1. B33 ZrAl: r2SCAN ρ_calc 5.00 g/cm³, ΔE vs. competing phases 22 meV per atom, atomization energy per atom 5.16 eV/atom, N(EF) 0.58 per eV per atom [observed: density = 5.022 g/cm³ (X-ray density)]
2. orthorhombic Rb₃AuGe₄ (space group Pmmn): PBE ΔHf -0.3 eV/atom
3. SrGeN2 (space group Pna21): r2SCAN volume per atom 15 Å^3/atom
4. monoclinic Pb₂CdTeO₆ (space group C2/c): HSE06 calculated electronic band gap 3.2 eV
5. Ge3As2Te3 (space group R3m): r2SCAN+D4 ρ_calc 5.86 g/cm³, N(EF) 0.07 per eV per atom
6. rhombohedral Li₂TcCl₆ (space group R-3): r2SCAN+rVV10 ΔHf -1.6 eV/atom
7. CdInAlTe4 (space group Pc): r2SCAN magnetic moment 0.0 μB/atom
8. rhombohedral Ca₂BN₂Cl (space group R-3m): r2SCAN volume per atom 18 Å^3/atom [observed: Ca2BN2Cl (Pnma): volume = 16.94 Å³/atom (diffraction)]